First-principles data

r²SCAN+rVV10 run on monoclinic LiBO2 finished: a-axis lattice constant = 5.869 Å, length of lattice vector b = 4.349 Å, unit cell dimension c = 6.278 Å, unit-cell angle β = 116.79 ° [lab value: a = 5.853, b = 4.346 Å (monoclinic, infinite BO2 chains, single crystal, P2_1/c setting, single-crystal XRD, on the paper's own axes)]
r²SCAN with spin-orbit coupling, by independent particles and with the shift to HSE06's gap, at long wavelengths run on γ-CuI (F-43m), on the r2SCAN+rVV10 structure finished: refractive index n = 2.31, birefringence Δn = 0.000 [lab value: refractive index 2.346 (cubic, at 589 nm)]
optB86b-vdW run on Li2In2GeSe6 (#9) finished: atomic volume = 25.9 Å³ per atom [lab value: volume 25.68 Å³/atom (296 K, diffraction)]
SCAN run on WAl4 (Cm) finished: atomic volume = 15.7 Å³ per atom
vdW-DF2 run on AgAsSe2 (#166) finished: a-axis lattice constant = 4.078 Å, unit cell dimension c = 20.603 Å [lab value: a = 3.915, c = 20.376 Å (diffraction)]
an optimally tuned hybrid with spin-orbit coupling run on Hg3Se2Br2 (#12), on the r2SCAN+rVV10 structure finished: calculated smallest direct gap = 3.15 eV [lab value: band gap 2.22 eV (direct)]
r²SCANh run on Sr2Si5N8 (Pmn21) finished: enthalpy of formation = -1.41 eV per atom
r²SCAN+rVV10 run on Y3Fe5O12 (#230) finished: isotropic modulus of rigidity = 75.8 GPa, Young's modulus of a randomly oriented polycrystal = 198 GPa, effective isotropic Poisson ratio = 0.306, elastic constant C11 = 273 GPa, elastic constant C12 = 118 GPa, elastic constant C13 = 118 GPa [lab value: shear modulus 78.33 GPa (garnet, 293 K, Hill average of single-crystal elastic constants, ultrasonic pulse), Young's modulus 206 GPa, Poisson's ratio 0.29, C11 269 GPa (single crystal), C12 110.6 GPa (298 K, ultrasonic velocities)]
B3LYP run on hexagonal WC finished: B0 = 391 GPa [lab value: bulk modulus 384 GPa (WC-type (Bh), given as compressive modulus)]
LAK run on GdFe3(BO3)4 (R32) finished: enthalpy of formation = -2.47 eV per atom
r2SCAN run on δ-AlO(OH) (#31) finished: B0 = 175 GPa [lab value: bulk modulus 152 GPa (powder, static compression)]
revPBE run on rock-salt SnTe (#225) (remark: negative for an imaginary frequency, so the structure is unstable in this method; without LO-TO splitting) finished: highest phonon wavenumber at q = 0 (without LO–TO splitting) = -55 1/cm [lab value: zone-centre TO phonon 3.2 meV (rock salt, 4 K)]
rVV10 run on L12 Zr3Al finished: atomic volume = 21.3 Å³ per atom [lab value: volume 21.18 Å³/atom (diffraction)]
B3LYP run on Li(H2SeO3)(HSeO3) (Pc), on the r2SCAN structure (remark: it relaxed far from the starting structure) finished: calculated E_gap = 6.22 eV [lab value: optical gap 4.9 eV (single crystal, 293 K, optical absorption edge)]
DD-r²SCANH with spin-orbit coupling run on Cs2AgVS4 (#70), on the r2SCAN+rVV10 structure finished: calculated smallest direct gap = 3.46 eV
r2SCAN run on cubic perovskite CaZrO3 finished: atomic volume = 13.9 Å³ per atom [lab value: volume 12.99 Å³/atom (diffraction)]
revPBE+D3 run on K2PdSe10 (#55) finished: enthalpy of formation = -0.35 eV per atom
vdW-DF-cx run on CdI2-type CoI2 finished: magnetic moment = 0.33 Bohr magnetons per atom
r²SCAN0 run on filled skutterudite CeFe4P12 finished: atomic volume = 13.6 Å³ per atom
MS2 run on B2 NiAl (#221) finished: isotropic modulus of rigidity = 73.8 GPa, Young's modulus of a randomly oriented polycrystal = 195 GPa, effective isotropic Poisson ratio = 0.317, elastic constant C11 = 219 GPa, elastic constant C12 = 156 GPa, elastic constant C13 = 156 GPa [lab value: shear modulus 71.5 GPa (B2, 298 K), Young's modulus 206 GPa (B2), Poisson's ratio 0.31 (CsCl type (B2)), C11 204.6 GPa (single crystal), C12 135.4 GPa (single crystal)]
rVV10 run on InTe-II (remark: the same as its TO mode, since it is a metal in this method) finished: LO phonon frequency at Γ = 75.4 1/cm
DD-RSH-CAM run on TlBiS2 (#166), on the r2SCAN+rVV10 structure (remark: without spin–orbit coupling, which may invert its bands) finished: calculated E_gap = 0.68 eV [lab value: band gap 0.4 eV]
r²SCAN+D4 run on Zn2MoO4(TeO3) (#4) finished: enthalpy of formation = -1.73 eV per atom
HSEsol run on CaCu5-type LaNi5 finished: a-axis lattice constant = 4.847 Å, unit cell dimension c = 4.071 Å [lab value: a = 5.031, c = 3.982 Å (CaCu5 type, powder, secondary phase in two-phase alloy, XRD Rietveld refinement)]
SCAN run on CuSiO3·H2O (#148) finished: elastic constant C33 = 181 GPa, elastic constant C44 = 45.2 GPa, elastic constant C66 = 43.4 GPa
r²SCAN+D3, Reuss's bound, as under hydrostatic pressure run on K2Mg(CO3)2 (#166) finished: B0 = 59 GPa [lab value: bulk modulus 57 GPa (single crystal, synchrotron single-crystal XRD in a diamond-anvil cell)]
HSE06+D3 run on Heusler Ru2TiSi finished: calculated E_gap = 0.62 eV [lab value: band gap 0.24 eV (polycrystal)]
HSE06+D3 run on SrGeO3 (Pm-3m) finished: optical permittivity ε_opt = 3.92
revPBE run on Bi12GeO20 (I23) finished: elastic constant C33 = 86.3 GPa, elastic constant C44 = 14.5 GPa, elastic constant C66 = 14.5 GPa [lab value: C44 24.9 GPa (cubic, single crystal, 298 K)]
revPBE+D3 run on Ca2ZnSi2O7 (P-421m) finished: enthalpy of formation = -2.73 eV per atom
revPBE run on Sr (Fm-3m) finished: a-axis lattice constant = 6.126 Å [lab value: a = 6.085 Å (α, fcc)]
HSEsol run on langbeinite-type Tl2Cd2(SO4)3 finished: atomic volume = 14.7 Å³ per atom [lab value: volume 14.69 Å³/atom (diffraction)]